Computed values

A 2D sheet of BiAsSe$_{2}$Te was studied in HSE03, where its calculated E$_{g}$^dir equals 1.482 eV.
Mo4SSe7 [Pm] (+1.5% biaxial strain in the (001) plane) was studied in rev-vdW-DF2, where its calculated E$_{g}$^dir equals 1.132 eV.
Al$_{2}$YInN$_{4}$ [P-42m, no. 111] was studied in GLLB-SC, where its calculated E$_{g}$^dir equals 3.105 eV.
ordered Sn$_{0.5}$Ge$_{0.25}$Si$_{0.25}$O$_{2}$ [Cmmm, no. 65] (-1.2% uniaxial strain along [001]) was studied in GW (G0W0@PBE), where its calculated E$_{g}$^dir equals 3.318 eV.
lithium sulfide [Fm-3m, no. 225] (at 4 GPa) was studied in LDA+SOC, where its calculated E$_{g}$^dir equals 4.804 eV.
Within GLLB-SC, Ge3Si3N8 [Pm] is found to have a calculated E$_{g}$^dir of 5.265 eV.
A 2D sheet of tin selenide was studied in HSE03 (remark: doubtful: the k-points may have missed a band edge, or a crossing of bands), where its calculated E$_{g}$^dir equals 1.093 eV.
Within PBEsol, ordered ScCl$_{1.5}$Br$_{1.5}$ [Pm, no. 6] is found to have a calculated E$_{g}$^dir of 2.376 eV.
Within LDA, Li2P3 [C2/m] (at 1.5 GPa) is found to have a calculated E$_{g}$^dir of 0.734 eV.
Cu$_{5}$AuI$_{6}$ [P3m1, no. 156] was studied in GFN1-xTB (tight binding), where its calculated E$_{g}$^dir equals 1.920 eV.
ordered Cd$_{0.25}$Zn$_{0.75}$S$_{0.75}$Se$_{0.25}$ [P3m1, no. 156] was studied in PBE0@PBE, where its calculated E$_{g}$^dir equals 3.210 eV.
Within HSE06, ScNbO4 [P-4m2] (at 8 GPa) is found to have a calculated E$_{g}$^dir of 3.466 eV. As measured, ScNbO4 (monoclinic wolframite-type, P2/c) at ambient pressure has a band gap of 4.8 eV (powder, UV-vis diffuse reflectance).
ordered K$_{0.5}$Li$_{0.5}$NbO$_{3}$ [R32, no. 155] (at 8 GPa) was studied in HSE06@PBE, where its calculated E$_{g}$^dir equals 3.997 eV.
CaBa$_{2}$B$_{2}$O$_{6}$ [C2/m, no. 12] (-3% biaxial strain in the (001) plane) was studied in PBEsol, where its calculated E$_{g}$^dir equals 4.098 eV.
ordered Ga$_{0.5}$Al$_{0.5}$As$_{0.5}$Sb$_{0.5}$ [Pmm2, no. 25] was studied in r2SCAN+D3(BJ), where its calculated E$_{g}$^dir equals 0.591 eV.
Within PBEsol, GeSi5N8 [Pm] (-3% biaxial strain in the (001) plane) is found to have a calculated E$_{g}$^dir of 4.201 eV.